Calculated properties

Formula & Symmetry & System & measured & Theory & Theoretical energy gap [eV] \\
\hline
(0001) CrSi2-type HfSn$_2$ surface & - & 10.3-Å-thick slab & - & GGA-PBE & 0.00 \\
r-BN & - & - & optical gap 5.95 eV (3-layer polytype, 8 K, micro-photoluminescence) & DFT-LDA & 3.90 \\
ordered In$_{0.8}$Ga$_{0.2}$P$_{0.8}$As$_{0.2}$ & Cm, no. 8 & - & - & GGA-PBEsol & 0.39 \\
(001) rock-salt MgS surface & - & 15.5-Å-thick slab & - & GGA-PBEsol & 2.76 \\
Ca$_4$SnPbO$_8$ & P2/m, no. 10 & - & - & HSE06@PBE & 3.16 \\
SnGeCSi$_5$ & Cm, no. 8 & - & - & r²SCAN & 0.00 \\
Sr2HfZrO6 & P21/c & - & - & GGA-PBEsol & 3.80 \\
SiS$_2$ & P2$_1$/c, no. 14 & 2D form, 2-layer stack & - & PBE+D3 & 3.18 \\
PtPdTe4 & P21/c & (001) surface, 9.9 Å film & - & HSE & 0.00 \\
(11$\bar{2}$0) ordered Cd$_{0.5}$Hg$_{0.5}$S$_{0.5}$Te$_{0.5}$ surface & P3m1, no. 156 & 8.9-Å-thick slab & - & PBEsol+D3(BJ) & 1.07 \\
Bi$_2$S$_3$ & R$\bar{3}$m, no. 166 & 2D form, 2-layer stack & bulk Bi2S3 (orthorhombic, Pnma): band gap 1.25 eV & HSE06@PBE & 1.42 \\
(11$\bar{2}$0) InGaSbBi surface & R3m, no. 160 & 6.8-Å-thick slab & - & GGA-PBEsol & 0.00 \\
(10$\bar{1}$0) wurtzite MgTe surface & - & 12.0-Å-thick slab & bulk MgTe (β, wurtzite, P63mc): band gap 3.49 eV (direct) & GLLB-SC & 4.60 \\
WSSe & P$\bar{3}$m1, no. 164 & 2D form, 3-layer stack & WSSe (P3m1): optical gap 1.84 eV (film, 1 layer, photoluminescence band centre) & HSE06@PBE & 1.51 \\
(11$\bar{2}$0) LaYO$_3$ surface & P3m1, no. 156 & 7.6-Å-thick slab & - & HSE06@PBE & 4.28 \\
Sc$_2$AlN$_3$ & C2/m, no. 12 & - & - & DFT-LDA & 0.27 \\
rock-salt NaCl & Fm$\bar{3}$m, no. 225 & - & band gap 9.0 eV & DFT-LDA & 4.78 \\
FeNi$_2$ & I4/mmm, no. 139 & - & - & GGA-PBE & 0.00 \\
SnSiO4 & Cmmm & (010) surface, 12.9 Å film & - & HSE06@PBE & 3.25 \\
rhombohedral GeSe & R3m & - & GeSe (Pnma): band gap 1.13 eV (single crystal, room-temperature absorption) & GW (G0W0 from PBE) & 0.44 \\
HfWN$_2$ & P$\bar{6}$m2, no. 187 & - & - & GGA-PBE & 0.00 \\
ferroelectric LiNbO3 & R3c & - & band gap 4.0 eV (approximate value) & GW (G0W0 from PBE) & 5.01 \\
YAl$_3$N$_4$ & Pmmm, no. 47 & - & - & r2SCANh & 2.82 \\
SrCaSi & Pnma & (001) surface, 18.0 Å film & - & HSE06@PBE & 0.64 \\
ScInO$_3$ & R32, no. 155 & - & - & HSE & 4.34 \\
ZrPbH$_3$ & Cmcm, no. 63 & - & - & TPSS & 0.00 \\
ordered GeSe$_{0.5}$S$_{0.5}$ & Pmc2$_1$, no. 26 & - & GeSe0.5S0.5 (alloy, Pnma): band gap 1.38 eV (polarised absorption and photoreflectance) & HSE06@PBE & 1.49 \\
(010) InGa$_5$P$_6$ surface & Cm, no. 8 & 17.5-Å-thick slab & - & r²SCAN & 1.26 \\
(110) CsKSnCl$_6$ surface & F$\bar{4}$3m, no. 216 & 7.4-Å-thick slab & - & PBE0@PBE & 4.88 \\
ordered AgAsS$_{1.5}$TeSe$_{0.5}$ & Cm, no. 8 & - & - & PBE+rVV10L & 0.00 \\
RbCd4As3 & R-3m & (11-20) surface, 6.7 Å film & - & GGA-PBE & 0.00 \\
NaGaTe2 & I4/mcm & - & - & HSE06@PBE & 0.65 \\